Calculated properties

| Formula | Space group | System | Functional | Result | expt. |
|---|---|---|---|---|---|
| SmMn2Si2 | I4/mmm | -1% biaxial strain in the (001) plane | GGA-PBEsol | lattice constant a 3.839 Å; lattice constant c 10.50 Å; density 6.789 g/cm³; mean distance to the nearest neighbour 2.472 Å; shortest distance from Mn to its first shell of neighbours 2.339 Å; longest distance from Mn to its first shell of neighbours 2.339 Å | unstrained SmMn2Si2 (tetragonal ThCr2Si2-type, I4/mmm): a = 3.973, c = 10.503 Å (300 K, powder XRD) |
| ZrGe2SiO8 | Pmmm | - | GGA-PBE | lattice constant a 2.937 Å; lattice constant b 6.486 Å; lattice constant c 6.492 Å; density 5.270 g/cm³; mean distance to the nearest neighbour 1.896 Å | - |